Calculated properties

Formula & Symmetry & Case & Method & Remark & Result & experiment \\
\hline
akermanite dicalcium magnesium disilicate & - & - & DFT-PBE & - & length of lattice vector a 7.899 angstrom; c 5.051 angstrom & a = 7.829, c = 5.005 Å (akermanite, synthetic) \\
manganese bismuth telluride (Bi$_{2}$MnTe$_{4}$) & R-3m, rhombohedral & - & SCAN & - & Mn spin moment 4.42 μB & ordered moment 4.04 μB (for Mn, 10 K, neutron powder diffraction) \\
Li$_{2}$ZnSnSe$_{4}$ & Pc, monoclinic & - & rVV10 & - & average volume per atom 25.5 A^3/atom & volume 24.45 Å³/atom (296 K, diffraction) \\
BaPd(IO$_{3}$)$_{4}$ & P1, triclinic & - & RPBE & it relaxed far from the starting structure & length of lattice vector a 6.417 angstrom; b lattice parameter 7.942 angstrom; c 8.563 angstrom; unit-cell parameter α 106.51 degrees; interaxial angle β 95.35 degrees; lattice angle γ 113.08 degrees & - \\
Cd$_{4}$P$_{2}$I$_{3}$ & Pbca, orthorhombic & - & revTPSS & - & average volume per atom 29.1 A^3/atom & volume 28.83 Å³/atom (diffraction) \\
TlAsS2 & P21/c & on the r2SCAN+rVV10 structure & LAK & - & calculated VBM–CBM gap 1.97 eV & band gap 2.25 eV (lorandite, single crystal, polarized optical spectroscopy) \\
chalcopyrite copper indium ditelluride & - & - & HSE06+D3 & - & T$_{D}$ 204 K & Debye temperature 195 K (chalcopyrite, calorimetric, 0 K value, low-temperature specific heat) \\
scheelite-type barium molybdate(VI) & - & - & DFT (LDA) & the highest of several in any direction & ω$_{LO}$(Γ) 915 cm-1 & - \\
cubic spinel zinc gallium oxide & - & - & DFT-r2SCAN & - & length of lattice vector a 8.328 angstrom & a = 8.328 Å (spinel) \\
YAu$_{2}$ & I4/mmm, tetragonal & - & DFT-r2SCAN & - & cohesive energy 4.57 eV per atom & - \\
β-strontium carbodiimide & - & - & revPBE & - & enthalpy of formation -0.77 eV per atom & SrCN2 (phase not stated): formation enthalpy -72.5 kcal/mol (298 K) \\
LBO (LBO) & Pna2$_{1}$, orthorhombic & on the r2SCAN structure & G₀W₀@r²SCAN & - & calculated VBM–CBM gap 9.96 eV & optical gap 8.0 eV (single crystal, absorption edge at 155 nm) \\
Bi$_{2}$Fe$_{4}$O$_{9}$ & Pbam, orthorhombic & - & revPBE+D3 & D3 may have made this false & calculated VBM–CBM gap 0.72 eV & band gap 2.1 eV (approximate value) \\
dilithium oxide (Li$_{2}$O) & Fm-3m, cubic & - & HSE06+D3 & - & modulus of elasticity in shear (isotropic) 87.8 GPa; E$_{iso}$ 204 GPa; isotropic Poisson ratio ν 0.164; elastic tensor component C$_{11}$ 242 GPa; elastic tensor component C$_{12}$ 31.3 GPa; elastic tensor component C$_{13}$ 31.3 GPa & Young's modulus 140 GPa (ceramic), C11 202 GPa (300 K, inelastic neutron scattering), C12 21.5 GPa (300 K, inelastic neutron scattering) \\
cerium tetraboride (CeB$_{4}$) & P4/mbm, tetragonal & - & RPBE & - & net magnetization 0.00 μ_B/atom & - \\
CaTa2O6 & Pnma & - & r²SCANh & - & average volume per atom 12.3 A^3/atom & volume 12.41 Å³/atom (diffraction) \\